DFT results

Task: estimate the hybrid DFT (HSE06) result for Al3PAs2 (I-4m2).
Answer: calculated E_g 2.14 eV

Task: estimate the DFT (LDA) result for a (001)-oriented BaAs3 surface (P21/c, #14) (8.5-Å-thick slab).
Answer: calculated E_g 0.36 eV

Q: What does hybrid DFT (HSE06) give for a (10-10)-oriented Ta2RuN3 surface (P-62m, #189) (4.4-Å-thick slab)?
A: The calculated E_g is 0.00 eV.

Q: What does hybrid DFT (HSE06) give for the (101) surface of La2Sc4Ge3O2 (I4/mmm) (8.4 Å film)?
A: The calculated E_g is 0.00 eV.

Q: What does DFT (PBEsol) give for a (010)-oriented InGaS2Se surface (Cm, #8) (7.6-Å-thick slab)?
A: The calculated E_g is 1.93 eV.

Task: estimate the hybrid DFT (HSE06) result for a (0001)-oriented Co3Zn2Ge2 surface (R-3m, #166) (19.3-Å-thick slab).
Answer: calculated E_g 0.00 eV

Task: estimate the hybrid DFT (HSE06) result for ZrVO4F (C2/m, #12).
Answer: calculated E_g 4.24 eV

Task: estimate the DFT (r2SCAN) result for a (010)-oriented HfPdSi surface (P21/m, #11) (5.8-Å-thick slab).
Answer: calculated E_g 0.00 eV

Q: What does DFT (PBEsol) give for a (110)-oriented V5MnFe4 surface (P4/mmm, #123) (4.0-Å-thick slab)?
A: The calculated E_g is 0.00 eV.

Q: What does HISS give for a (100)-oriented film of CaRuSn (~9 Å thick, indexed on the ordered crystal's axes, outermost Ca replaced by Y)?
A: The calculated E_g is 0.00 eV.

Task: estimate the r2SCAN-L result for CoMg3Zn5 (P-62m, #189).
Answer: calculated E_g 0.00 eV

Task: estimate the PBEsol+SOC result for the (11-20) surface of UB2 (P6/mmm) (10.7 Å film).
Answer: calculated E_g 0.00 eV
In the lab, bulk UB2 (P6/mmm) shows a band gap of 0 eV (a metal, no gap).

Task: estimate the r2SCAN+rVV10 result for Ti3Pd2 (P4/mmm, #123).
Answer: calculated E_g 0.00 eV

Q: What does PBEsol+SOC give for a (110)-oriented MgTaRh2 surface (P4/mmm, #123) (4.3-Å-thick slab)?
A: The calculated E_g is 0.00 eV.

Task: estimate the HISS result for Ag2HgSnS3Te (Cm, #8).
Answer: calculated E_g 1.07 eV

Q: What does DFT (LDA) give for a (110)-oriented half-Heusler ScNiBi surface (4.4-Å-thick slab)?
A: The calculated E_g is 0.41 eV.

Task: estimate the DFT (PBEsol) result for a (001)-oriented film of TiPd2 (slab thickness of about 9 Å).
Answer: calculated E_g 0.00 eV

Task: estimate the DFT (r2SCAN) result for a (010)-oriented SrLaO4 surface (Cm, #8) (10.1-Å-thick slab).
Answer: calculated E_g 0.00 eV

Q: What does hybrid DFT (HSE06) give for a (11-20)-oriented film of Co2NiSi3 (thickness ≈ 8 Å, indexed as {110} in the underlying cubic cell, Mn substituted for the outermost Co)?
A: The calculated E_g is 0.00 eV.

Q: What does DFT (PBEsol) give for a (100)-oriented In2BiO5 surface (C2/c, #15) (10.3-Å-thick slab) (remark: doubtful: the cells may differ in a second way, such as a distortion that only some of them made, so their differences needn't come from the stated change)?
A: The calculated E_g is 0.00 eV.

Task: estimate the hybrid DFT (HSE06) result for ordered W0.5Mo0.5Ge2 (P4/mmm, #123).
Answer: calculated E_g 0.00 eV

Q: What does MS1 give for a (11-20)-oriented NaLiBe2P2 surface (P-3m1, #164) (5.5-Å-thick slab)?
A: The calculated E_g is 1.75 eV.

Task: estimate the hybrid DFT (HSE06) result for a (100)-oriented FrLiHgSe2 surface (I-4m2, #119) (4.4-Å-thick slab).
Answer: calculated E_g 2.52 eV

Task: estimate the DFT (PBEsol) result for a (11-20)-oriented LiCaSn surface (P-6m2, #187) (7.3-Å-thick slab).
Answer: calculated E_g 0.00 eV

Task: estimate the SCAN0 result for Sn4CdHg3Se8 (R3m, #160).
Answer: calculated E_g 1.58 eV

Q: What does TM give for AgCuS6 (C2/m)?
A: The calculated E_g is 0.00 eV.

Q: What does GW (G₀W₀@r2SCAN) give for RbInS2 (R-3m, #166)?
A: The calculated E_g is 3.09 eV.

Task: estimate the DFT (r2SCAN) result for a (100)-oriented film of dicobalt nitride (Co2N) (slab thickness of about 8 Å).
Answer: calculated E_g 0.00 eV

Q: What does hybrid DFT (HSE06) give for Al4ZrSiO10 (Amm2)?
A: The calculated E_g is 6.34 eV.

Task: estimate the hybrid DFT (HSE06) result for SrAg2Al2 (I4/mmm, #139).
Answer: calculated E_g 0.00 eV

Q: What does HISS give for a (100)-oriented YTi2Co2 surface (I4/mmm, #139) (16.4-Å-thick slab)?
A: The calculated E_g is 0.00 eV.

Task: estimate the TASK result for CsSn2Br5 (I4/mcm, #140).
Answer: calculated E_g 3.43 eV
Experimentally, it has an optical gap of 3.3 eV (powder, diffuse reflectance).